First-principles data

VRe (Pm-3m) by r²SCAN → mean atomic volume 13.8 Å3/atom
SrSe2 (C2/c) by HSE06 → mean atomic volume 29.5 Å3/atom
A15 Cr3Ge, -1% biaxial strain in the (001) plane by HSE06 → mean atomic volume 11.3 Å3/atom
La6SnSiC2 (Fm-3m, no. 225) by LAK → mean atomic volume 28.8 Å3/atom
Zr4Sc2C3 (C2/m, no. 12) by HSE06 → mean atomic volume 17.2 Å3/atom
Y3InO (Pm-3m, no. 221) by GGA-PBEsol → mean atomic volume 21.0 Å3/atom
Mg3NBi (Pm-3m, no. 221), at 20 GPa by GAM → mean atomic volume 14.7 Å3/atom
HfMn3CuZn (R3m, no. 160) by r²SCAN → mean atomic volume 12.9 Å3/atom
LaYPtCu (Amm2, no. 38) by HSE06 → mean atomic volume 23.8 Å3/atom
V4Nb (R-3m, no. 166), at 12 GPa by BEEF-vdW → mean atomic volume 13.6 Å3/atom
Nb2AuC (R3m, no. 160) by PET-OMAD-S (machine-learned potential) → mean atomic volume 14.6 Å3/atom
SrLaAg2Sn2 (P-3m1, no. 164) by r2SCAN+SOC → mean atomic volume 27.8 Å3/atom
W2NiAl3 (R-3m, no. 166) by HSE06 → mean atomic volume 13.6 Å3/atom
KTaO3 (potassium tantalate) (Pm-3m, no. 221), started as Pm-3m by LDA → mean atomic volume 12.4 Å3/atom; vs observed: volume = 12.69 Å³/atom (298 K, diffraction)
In4BiSb3 (P-43m, no. 215), +0.8% uniaxial strain along [001] by MACE-MPA-0 (machine-learned potential) → mean atomic volume 37.0 Å3/atom
MgAl2SnO6 (R3, no. 146), +1% biaxial strain in the (0001) plane by GGA-PBEsol → mean atomic volume 9.9 Å3/atom
LiTaIrGa (F-43m) by GGA-PBEsol → mean atomic volume 14.1 Å3/atom
MgS (magnesium sulfide) (P42/mnm, no. 136) by r²SCAN → mean atomic volume 23.6 Å3/atom; vs observed: MgS (Fm-3m): volume = 17.61 Å³/atom (diffraction)
V2Mo (Fmmm, no. 69) by r2SCAN+SOC → mean atomic volume 14.0 Å3/atom
Ba2LaTaO6 (C2/m, no. 12), at 5 GPa by PET-MAD-S 1.6 (machine-learned potential) → mean atomic volume 15.6 Å3/atom
TlPF6 (R-3m) by GGA-PBEsol (remark: doubtful: two programs disagree under PBEsol) → mean atomic volume 15.0 Å3/atom; vs observed: TlPF6 (Pa-3): volume = 15.64 Å³/atom (diffraction)
LaAgZnAl2 (Imm2) by PET-MAD-S 1.6 (machine-learned potential) → mean atomic volume 20.4 Å3/atom
HfTa3CN3 (P3m1, no. 156) by GGA-PBEsol → mean atomic volume 10.8 Å3/atom
AgGa3 (P4/mmm) by r²SCAN → mean atomic volume 17.7 Å3/atom
SrRhGe3 (I4mm, no. 107), at 7.5 GPa by r²SCAN → mean atomic volume 18.7 Å3/atom
TaZnGaMg (I-4m2) by MACE-MPA-0 (machine-learned potential) → mean atomic volume 16.6 Å3/atom
Sc3InN4 (I4/mmm, no. 139), +2% uniaxial strain along [001] by PET-OMAD-S (machine-learned potential) → mean atomic volume 11.6 Å3/atom
InTaO4 (F-43m) by B3LYP → mean atomic volume 30.0 Å3/atom; vs observed: InTaO4 (P2/c): volume = 11.98 Å³/atom (diffraction)
Cs2Ga2As2O (C2/m, no. 12) by r2SCAN+rVV10 → mean atomic volume 26.0 Å3/atom
K2Li2SnTe4 (Fmm2, no. 42), +1.2% biaxial strain in the (001) plane by GGA-PBEsol → mean atomic volume 31.3 Å3/atom
θ-tantalum nitride by PET-OMAD-S (machine-learned potential) → mean atomic volume 10.6 Å3/atom; vs observed: volume = 10.78 Å³/atom (diffraction)
TiIrSi (P-62m) by r2SCAN+rVV10 → mean atomic volume 14.3 Å3/atom